First-principles data

We ran PBEsol on CsRbPdGe2 in P-6m2 (remark: without LO-TO splitting) and found that its ω_max(Γ) is 379 cm^-1.
When MnWCr10 in P-1 is calculated with PET-OMat-S (machine-learned potential) (remark: without LO-TO splitting), the ω_max(Γ) is 340 cm^-1.
When C6Cl4O2 in P21/c (P = 4.5 GPa) is calculated with HSE06+D3(BJ) (remark: without LO-TO splitting), the ω_max(Γ) is 1788 cm^-1. Experimentally, C6Cl4O2 (P21/c) at ambient pressure has a highest zone-centre phonon of 1690 cm⁻¹ (powder, FTIR absorption).
When Fe4Co3 in I4/mmm is calculated with MEAM (force field) (remark: without LO-TO splitting), the ω_max(Γ) is 290 cm^-1.